Compound  Space group  System  Method  Remark  Result  experimental value
monoclinic Rb2NaMnO4  P2_1/m, no. 11  Tc_Mn center, substituted fraction x = 1/4  r²SCAN  -  largest spin moment on one atom 1.555 μB  -
monoclinic Cs2PbZn2S4  C2/m, no. 12  Cl_S center (3-fold site), substituted fraction x = 1/12  WC  doubtful: it includes the strain energy of another functional's geometry  substitution energy 0.7 eV  -
tetragonal Mn3FeCo4  P4/mmm, no. 123  neutral Mn_Fe center, 32 atoms per supercell  r²SCAN  -  mean outward shift of the defect site's first shell of neighbours 0.022 Å; largest shift of a host atom 0.022 Å  -
orthorhombic zinc metavanadate  Amm2, no. 38  neutral Zn_V center (7-fold site), 36 atoms per supercell  DD-r2SCANH  doubtful  computed widest gap near the Fermi level 1.935 eV  undoped ZnV2O6 (C2/m): band gap 2.09 eV (powder, diffuse reflectance)
orthorhombic ordered Sr0.75Ca0.25Au2Al  Imm2, no. 44  -  PET-OMat-S (machine-learned potential)  -  shear modulus (Hill average) 25.14 GPa; Young's modulus (Hill average) 65.66 GPa; highest zone-centre vibration of the computed cell 288.1 cm⁻¹; energy of mixing from CaAu2Al and SrAu2Al in the P63/mmc structure 7.394 meV/atom; Poisson's ratio (Hill average) 0.306; longitudinal speed of sound in a polycrystal 3.221 km/s  -
trigonal WMo2VSe8  P3m1, no. 156  -  PBEsol+DMFT  -  largest lasting moment of a d shell in the paramagnet 0.593 μB; largest instantaneous moment of a d shell 1.879 μB  -
tetragonal ScPd7As2  I4/mmm, no. 139  (1 0 0) surface, 6.0 Å thin film  HSE06  -  computed band gap 0.0 eV  -
Hf2Pt9Zn  P4/mmm  Pd substituting for Pt (site 2 of 4), 1 in 18  r²SCAN  -  lattice constant a 3.979 Å; lattice constant c 11.84 Å; mean distance from the doped site to its 12 nearest neighbours 2.829 Å; change in volume per atom -0.084 %  -
hexagonal copper diselenide  P6_3/mmc, no. 194  (0001) surface, 9.7 Å thin film  r2SCAN+rVV10  -  density of states within about 0.2 eV of the Fermi level 0.889 states/eV per atom  -
rhombohedral LiVSe2  R3m, no. 160  (11-20) surface, 6.7 Å thin film  SCAN+rVV10  doubtful: it includes the strain energy of another functional's geometry  surface energy 0.9 J/m2  -
SnGe2Si5  P3m1  -  PBEsol  -  density of states within about 0.4 eV of the Fermi level 0.130 states/eV per atom  -
trigonal ordered YPt2In0.5Ga0.5  P-3m1, no. 164  (10-10) surface, 11.5 Å thin film  v2-sregTM  -  work function 3.8 eV  -
NiAs-type aluminum arsenide  P6_3/mmc, no. 194  Mg_Al center, substituted fraction x = 1/18  PBEsol  -  density of states within about 0.4 eV of the Fermi level 0.279 states/eV per atom  -
In5GaTeSe5  Cm  sheet, 1 layer  LDA  -  hole mass (harmonic mean over directions) 2.858 m_e  -
tetragonal Ta4NbC4  I4/m, no. 87  (0 0 1) surface, 6.7 Å thin film  HSE06  doubtful: it includes the strain energy of another functional's geometry  surface energy 2.0 J/m2  -
monoclinic CsMoO3  P2_1/m, no. 11  (1 1 0) surface, 8.0 Å thin film  TASK  -  ionization energy 3.3 eV  -